Comparing methods with experiment: static dielectric constant

### rock-salt LiBr (Fm-3m)
| source | value | notes |
|---|---|---|
| r²SCAN | 14.3 | calculated |
| HSE06 | 17.2 | calculated |
| PBEsol | 12.44 | calculated |
| LDA | 11.55 | calculated |
| HSE06+D3 | 11.4 | calculated |
| PBE | 17.46 | calculated |
| r²SCAN+rVV10 | 12.4 | calculated |
| PBE0 | 16.7 | calculated |
| expt. | 13.25 | tabulated |
| expt. | 13.2 | NaCl type, infrared reflectivity oscillator fit |

### α-MnMoO4
| source | value | notes |
|---|---|---|
| r²SCAN+U, with HSE06's ε∞ | 8.46 | calculated |
| r²SCAN+U+rVV10, with HSE06's ε∞ | 8.4 | calculated |
| r²SCAN+U and HSE06 | 8.46 | calculated |
| expt. | 8.5 | ceramic, microwave frequency |
| expt. | 9.32 | polycrystal, 97% dense, microwave dielectric measurement |

### hexagonal Pr2O3
| source | value | notes |
|---|---|---|
| r²SCAN | 20.8 | calculated |
| expt. | 14.9 | hexagonal, bulk value |

### Sr2YbNbO6 (P21/c)
| source | value | notes |
|---|---|---|
| PBE0 | 31.5 | calculated |
| HSE06+D3 | 27.6 | calculated |
| HSE06 | 31.8 | calculated |
| B3LYP | 33.5 | calculated |
| expt. | 31 | ceramic, microwave frequency |

### Ba3NiTa2O9 (P-3m1)
| source | value | notes |
|---|---|---|
| LDA | 24.9 | calculated |
| revPBE | 37.2 | calculated |
| HSE06 | 26.8 | calculated |
| r²SCAN, with HSE06's ε∞ | 25.4 | calculated |
| PBE | 31.9 | calculated |
| PBE0 | 26.4 | calculated |
| PBEsol | 27 | calculated |
| HSEsol | 24 | calculated |
| expt. | 23 | perovskite, ceramic, microwave, about 7 GHz |

### TbMnO3 (Pnma)
| source | value | notes |
|---|---|---|
| PBEsol | 23.2 | calculated |
| PBE+U | 19.7 | calculated |
| r²SCAN+U and HSE06 | 16.9 | calculated |
| PBE | 23 | calculated |
| HSE06 | 17.5 | calculated |
| r²SCAN+D4, with HSE06's ε∞ | 17.1 | calculated |
| PBE0 | 17.4 | calculated |
| B3LYP | 19.2 | calculated |
| expt. | 20.27 | single crystal, along c, 300 K, infrared reflectivity |
| expt. | 16.27 | single crystal, along a, 300 K, infrared reflectivity |
| expt. | 15.91 | single crystal, along a, 5 K, infrared reflectivity |
| expt. | 18.33 | single crystal, along b, 5 K, infrared reflectivity |

### InBr (Cmcm)
| source | value | notes |
|---|---|---|
| r²SCAN | 54.7 | calculated |
| PBE+D3 | 36.6 | calculated |
| HSE06 | 44 | calculated |
| PBE0 | 43 | calculated |
| PBEsol | 41.3 | calculated |
| r²SCANh | 52.6 | calculated |
| PBE | 46.4 | calculated |
| LDA | 40 | calculated |
| expt. | 34.7 | - |

### Nd2MgTiO6 (P21/c)
| source | value | notes |
|---|---|---|
| r²SCAN | 24 | calculated |
| expt. | 26 | ceramic, microwave frequency |
| expt. | 25 | polycrystal, microwave parallel-plate resonator |